HfZn2Ge(001) in #123 | r²SCAN | surface energy: 1.15 J/m2
ω-titanium | r²SCAN | density: 4.64 g/cm³ | energy above competing phases: -1 meV/atom | cohesive energy: 4.69 eV/atom | states at Fermi level: 0.72 per eV per atom; vs experiment: Ti (P63/mmc): cohesive energy 4.9 eV per atom (heat of sublimation); Ti (α, hexagonal, P63/mmc): density 4.5 g/cm³
La5Si4 in #92, face: (0 0 1), rich: Si | r²SCAN | surface energy of the lowest termination of (001) at the Si-rich limit: 0.86 J/m²
brannerite-type cadmium metavanadate(10-1) | r²SCAN | ionization energy: 7.40 eV
manganese metastannate in #161 | r²SCAN+U+rVV10 | shear modulus: 82 GPa | Young's modulus: 214 GPa
VMnB3 in #63 | r²SCAN | energy of the cheapest swap of two unlike atoms: 1.31 eV
MoNiP2 in P63/mmc, (10-13) surface, no spin | r²SCAN | surface energy: 1.57 J/m2
Ti5Si in #155, N interstitial | LDA | binding energy of one added N atom: 3.04 eV | volume that one added N atom takes up: 4.4 Å³ | change of the cell's net moment with one N atom added: 0.00 μB
Ti3C2N in Immm, (114) surface | RPA, on RPBE's structures | adsorption energy of CO in the RPA: -1.65 eV
Cu2MgSiSe4 in #31 | HSE | theoretical least direct gap: 2.10 eV | theoretical band gap with spin-orbit coupling: 2.07 eV
Fe3Ga4(20-1) in #12 | RPBE | adsorption energy of O by RPBE: -0.14 eV | adsorption energy of C by RPBE: 2.42 eV | adsorption energy of C less that of O by RPBE: 2.556 eV
CoNiSi4 in #166 | r²SCAN | energy of formation: -0.42 eV/atom
Zn2SnS4(121) in #82 | r²SCAN | surface energy: 0.60 J/m2
TmAgTe2 in P-421m | HSE (remark: 4f levels left out) | theoretical band gap: 1.40 eV
rock-salt scandium monosulfide in #225 | r²SCAN+rVV10 | theoretical band gap: 0.00 eV; vs experiment: band gap 0 eV (a metal, no gap)
Ge2SiS6 in #72 | r²SCAN | density-of-states mass of the electrons: 1.73 mₑ | density-of-states mass of the holes: 1.95 mₑ | electrons' least distance to the next band, among the states near their edge: 0.13 eV | electron mass in the lightest direction: 0.46 mₑ | electron mass in the heaviest direction: 3.60 mₑ | distance from the electrons' edge to the other spin's: 0.00 eV
HgCd7In16Br32 in #12 | HSEsol | theoretical band gap with spin-orbit coupling: 2.37 eV | density: 4.98 g/cm³ | energy above competing phases: 34 meV/atom
MgHf5N5 in #12 | r²SCAN | net moment: 0.00 μB/atom
La3CuGeSe7 in P63 | r²SCAN+rVV10 | energy of formation: -1.65 eV/atom
Cu8Ti15GeO40 in #1 | HSE (remark: the magnetic order is undecided) | largest atomic moment: 0.76 μB | magnetisation: 0.00 T | lead of parallel spins over the best other order: -7 meV per magnetic atom
Pr2NbO4(AsO4) in I-4m2 | r²SCAN | shear modulus: 40 GPa | Young's modulus: 107 GPa
Dy2Co2In in #65 | r²SCAN | energy of formation: -0.36 eV/atom
Sc4Sb3Te in #65 | r²SCAN | energy of formation: -1.19 eV/atom
Mg4InGa7Sn4N16 in #82 | r²SCANh | theoretical band gap with spin-orbit coupling: 2.19 eV | density: 5.70 g/cm³ | energy above competing phases: 49 meV/atom